Simulation summary

Task: estimate the DFT-r2SCAN result for InAlO3 in Cm, monoclinic (-2.25% uniaxial strain along [001]) (remark: doubtful).
Answer: hole mass (harmonic mean over directions) 3.006 m_e

Q: What does DFT-r2SCAN give for VNiAs in F-43m (on the lattice of VNiSb)?
A: The largest spin moment on one atom is 2.230 μB.

Q: What does SevenNet-l3i5 (machine-learned potential) give for Cd3CuSn2O8 in Pm, monoclinic?
A: The volume is 13.0 Å³ per atom.

Measurements on MgGeN2 (Pna21) find a band gap of 4.28 eV (film, optical transmittance).
Task: estimate the DFT-PBE result for MgGeN2 (magnesium germanium nitride) in P3m1, trigonal (+2% biaxial strain in the (0001) plane) (remark: doubtful: so small a gap may close between the k-points).
Answer: theoretical band gap 0.07 eV

Q: What does PET-OMAD-S+D3(BJ) (machine-learned potential) give for wurtzite CdSe in P63mc (+1% uniaxial strain along [0001])?
A: The energy relative to the unstrained cell is 0.482 meV/atom and the uniaxial stress, positive in tension is 0.580 GPa.

Task: estimate the rigid-ion Morse (force field) result for cubic BaZrO3 in Pm-3m (-2.25% biaxial strain in the (001) plane, other dimensions held).
Answer: energy relative to the unstrained cell 23.55 meV/atom and mean in-plane stress, positive in tension -12.18 GPa

Task: estimate the DFT-PBEsol result for Co3NiCu2 in Cm, monoclinic.
Answer: net moment 0.92 μB per atom

Q: What does DFT-PBE give for MnPt3O8 in C2/m, monoclinic (-1.5% biaxial strain in the (001) plane)?
A: The longest distance from Pt to its first shell of neighbours is 2.029 Å and the strain normal to the (001) plane is 1.842 %.